1. CaScAg2Pb2 (P-3m1), fixed CaScCu2Pb2 cell: HSE06 computed band gap 0.00 eV
2. Sr2PtZn (R3m): r2SCAN+rVV10+SOC computed band gap 0.00 eV
3. Hg4ZnS2Te3 (R3m): r²SCAN lowest optical phonon at the zone centre (negative if imaginary) 14.49 cm⁻¹
4. ZrSiO4 (I-4m2): PBEsol shear modulus (Hill average) 20.31 GPa, Young's modulus (Hill average) 57.31 GPa, Poisson's ratio (Hill average) 0.411, longitudinal speed of sound in a polycrystal 7.879 km/s, transverse speed of sound in a polycrystal 3.061 km/s [expt.: ZrSiO4 (metamict zircon): transverse speed of sound 4.086 km/s (298 K, metamict, Hill average of single-crystal constants, ultrasonic pulse); ZrSiO4 (zircon, I41/amd): shear modulus 98.5 GPa (293 K, resonant ultrasound spectroscopy), Young's modulus 195 GPa (ceramic, 298 K, monolithic, average of four samples, flexure load-deflection), Poisson's ratio 0.25 (298 K); ZrSiO4 (zircon, metamict): longitudinal speed of sound 8.308 km/s (single crystal, 298 K, metamict (radiation-damaged), Hill average from single-crystal elastic constants, ultrasonic pulse)]